Calculated properties

Y2AlSnGe2, (100) film, about 10 Å thick (on the ordered crystal's own axes), with Sc for the outermost Y | DFT (PBE) | calculated band-gap energy 0.00 eV
Cu, (110) surface slab, ca. 11 Å thick | PBE+D3(BJ) | DOS within ~0.2 eV of E_F 0.284 states/eV per atom
ordered Mg0.25Zn0.625Cd0.125O (space group P1) | MACE-MPA-0 (machine-learned potential) | G_VRH 35.66 GPa | VRH-averaged elastic modulus E 97.01 GPa | ω_max(Γ) of the simulation cell 529.8 cm^-1 | enthalpy of mixing ΔH_mix from the Cmc21 end members MgZn3O4 and MgCd3O4 11.18 meV/atom | Voigt-Reuss-Hill Poisson ratio ν_VRH 0.360 | isotropic aggregate V_P 5.728 km s⁻¹
(11-20)-oriented Ni2SbTe2 surface (space group P6_3/mmc), film thickness 7.8 Å | DFT (PBE) | vacuum work function 4.73 eV
GeCSi10 (space group Cm) | DFT (LDA) | mean atomic volume 17.8 Å³/atom
YNbO4 (space group P2/c), neutral Y_{Nb}, 24 atoms per supercell, pure elements as reference | DFT (PBEsol) | defect formation energy 3.75 eV
(110)-oriented zincblende CuCl surface, film thickness 17.3 Å | PBE+D3(BJ) (remark: doubtful: the cells may differ in a second way, such as a distortion that only some of them made, so their differences needn't come from the stated change) | calculated E_g^dir 1.560 eV [observed: bulk CuCl (zincblende, F-43m): band gap = 3.43 eV (4.2 K, direct)]
Pd2In3 (space group P-3m1), Zn substituting for In (11-fold site), 1 in 18 | DFT (PBE) | substitution energy E_sub 0.20 eV
(111)-oriented Mg2Si surface (space group Fm-3m), film thickness 7.3 Å | DFT (PBE) | calculated band-gap energy 1.01 eV [observed: bulk Mg2Si (cubic, Fm-3m): band gap = 0.77 eV]
LaPd2Ge2 (space group I4/mmm), (100) surface, 6.5 Å film | DFT (PBE) (remark: doubtful: it includes the strain energy of another functional's geometry) | specific surface energy 1.25 J/m2
Sc2PCl3 (space group P4/mmm) | optB86b-vdW | DOS within ~0.4 eV of E_F 0.280 states/eV per atom
InGa2Al2As5 (space group Cm) | DFT (PBE) | E_form -0.37 eV atom⁻¹
In3GaSbAs3 (space group Pmm2), under +1% of biaxial strain in the (001) plane ({001} on the underlying tetragonal axes) | LAK | calculated energy gap between occupied and unoccupied states 0.000 eV
(110)-oriented zincblende ZnSe surface, film thickness 6.0 Å | DFT (PBEsol) | IP 5.67 eV [observed: ionisation energy = 6.82 eV ((110) face)]
PtPdSi2 (space group Pmc2_1) | PET-MAD-S 1.6 (machine-learned potential) | incompressibility 160 GPa
FePdSnPb3 (space group C2) | DFT (PBE) | DOS within ~0.4 eV of E_F 0.718 states/eV per atom | spin polarisation near the Fermi level -37.02 % | largest local magnetic moment (spin contribution) 2.399 μ_B